r2SCAN+rVV10, Reuss's bound at 300 K predicts that orthorhombic PbCsCl3 (Pnma) has a r2SCAN Reuss-averaged bulk modulus at 300 K of 22.2 GPa. In experiments on it, the bulk modulus is 19 GPa (orthorhombic perovskite, 300 K, high-pressure synchrotron powder XRD).

r²SCAN gives monoclinic WPb3O6 (P21/c) an atomic volume of 15.4 Å3/atom.

PBE predicts that orthorhombic Ta5USi3 (Fmmm) has a ΔEf of -0.43 eV atom⁻¹.

HSE06 predicts that rhombohedral KIO3 (R3c) has a ΔEf of -0.85 eV atom⁻¹. In the lab, KIO3 (P1) shows a formation enthalpy of -501.4 kJ/mol (298 K).

r2SCAN+rVV10 predicts that monoclinic TiZnBi2O6 (Pm) has a magnetic moment of 0.00 μ_B/atom.

r²SCAN predicts that quaternary Heusler SnNiCoMn (F-43m) has a magnetic moment of 1.49 μ_B/atom. In experiments on it, the saturation moment per atom is 1.2 μB (5 K, magnetisation isotherm to 50 kOe).

r²SCAN predicts that Hg2FePd3Se6 (P-3m1) has an atomic volume of 21.1 Å3/atom.

r2SCAN+rVV10 predicts that monoclinic TaBr2F2 (Pc) has a current spin polarization P (maximized over direction) of 0.0 %, a maximum altermagnetic spin splitting of 0.00 eV, a mean altermagnetic spin-splitting energy ⟨ΔE⟩ of 0.000 eV and an energy by which the lowest altermagnetic ordering is favored over its best non-AM competitor of -12.0 meV per magnetic atom.